Calculated properties

1. tetragonal AgSbSe2 in P4/mmm, #123: LDA density of states within about 0.2 eV of the Fermi energy 0.296 states/eV per atom
2. rhombohedral ordered Sn0.3Ge0.7 in R3m, #160: GFN1-xTB (tight binding) (remark: without LO-TO splitting) maximum zone-center phonon frequency (no LO-TO splitting) 244 1/cm
3. Hf6CN5 in C2/m: PBE formation energy -1.66 eV per atom
4. rhombohedral ordered CoGe0.125Si0.875 in R3, #146, sheared by +1.8% between the [0001] and [1-100] axes: PBEsol average nearest-neighbor distance 2.297 Å, shortest Ge–neighbor distance in the first coordination shell 2.336 Å, longest Ge bond length in the first coordination shell 2.757 Å
5. WMo3S8 in Pm: rev-vdW-DF2 formation energy -0.84 eV per atom
6. monoclinic In3BP2As2 in Pm, #6: PET-OMat-S (machine-learned potential) atomic volume 23.7 Å3/atom
7. rutile HfO2 in P42/mnm, +2% uniaxial strain along [110]: PBEsol atomic volume 12.5 Å3/atom [observed: unstrained HfO2 (P21/c): volume 11.53 Å³/atom (diffraction)]
8. GeSe, 2D slab: PBE E_vac − E_VBM 4.52 eV